Simulation summary

r2SCAN meta-GGA gives ZnAuC3N3 in Aem2, #39 a density ρ of 3.77 g/cm^3, an energy relative to competing phases of 290 meV per atom and a cohesive energy of 5.05 eV atom⁻¹. DFT (PBEsol) gives ZnCuSe2 in I-42d, #122 an ωln of 9.8 meV, a clean-limit London penetration depth of 62 nm, a ξ_clean of 1184 nm and a product λ⟨ω²⟩ of EPC constant and mean square phonon frequency of 104 meV². r²SCAN+D4 predicts that Hg(SCN)2 in C2/m (remark: without LO-TO splitting) has a highest-frequency Γ mode without LO–TO splitting of 2140 cm-1. In experiments on it, the highest zone-centre phonon is 2112 cm⁻¹ (Raman spectroscopy). r²SCAN+rVV10 predicts that Bi2HgBaK2 in Pmc21, #26 has a cell volume per atom of 37 Å3/atom. r²SCAN+D4 predicts that BiI2Br in Pnma, #62 has a smallest energy separation to the next band among states near the valence band maximum of 0.00 eV, a hole effective mass in the lightest direction of 0.60 m_0, a separation ΔE between the top valence band and the next lower band at the hole band edge of 0.00 eV and a limited density-of-states mass mde for electrons of 1.56 m_0. DFT (PBEsol) gives SrCaPt in F-43m a ρph(300 K) along the most conductive axis of 17.36 μΩ-cm, a ratio of the resistivity along the least conductive direction to that along the most conductive of 1.00, a phonon contribution to the electrical resistivity at 77 K (Ziman formula) of 3.74 μΩ-cm, a phonon-limited (1/ρ)(dρ/dT) at T = 300 K of 0.34 % per K, a Drude scattering time τ at 300 K of 63.8 fs and a Drude plasma frequency ωp from PBEsol of 2.10 eV. r2SCAN meta-GGA gives CoThSi3 in I4mm, #107 a density ρ of 7.63 g/cm^3, an energy relative to competing phases of -19 meV per atom, a cohesive energy of 5.57 eV atom⁻¹ and a N(EF) of 0.31 per eV per atom. r²SCAN+rVV10 gives zircon-type ScAsO4 in I41/amd, #141 a net spin moment of 0.0 Bohr magnetons per atom. an optimally tuned hybrid (PBE-based) gives LuI2Br in C2/m, #12 a tuned short-range exact-exchange mixing parameter of 45.0 % and a spread of the Wannier function used for tuning of 2.42 Å². r²SCAN+rVV10 predicts that Bi5TiGd3 in P63/mcm, #193 (remark: the magnetic order is undecided) has a site magnetic moment (max.) of 7.13 μ_B, a magnetisation μ0M of 0.34 T, a magnitude of the spin polarisation P at the Fermi energy of 10 % and a min(E_non-FM) − EFM of -5 meV per magnetic atom. G0W0 from r²SCAN (with r²SCAN's spin-orbit coupling added) predicts that KI in Pm-3m has a calculated G0W0+SOC direct band gap of 5.85 eV and a calculated Eg,dir − Eg (G0W0+SOC) of 0.16 eV. r2SCAN meta-GGA predicts that CuNi6MgN2 in Fm-3m, #225 has a formation enthalpy of -0.1 eV atom⁻¹. r2SCAN meta-GGA predicts that GaSi2P in R3m has a formation enthalpy of 0.0 eV atom⁻¹. r2SCAN meta-GGA gives Ag3NaO2 in Ibam, #72 an electron band mass of 1.05 m_0. r2SCAN meta-GGA gives Ag3K3P2 in R-3m, #166 a density ρ of 3.95 g/cm^3, an energy relative to competing phases of -42 meV per atom and a cohesive energy of 2.65 eV atom⁻¹. r2SCAN meta-GGA predicts that GeSi2O6 in P31, #144 has a calculated band-gap energy of 5.3 eV.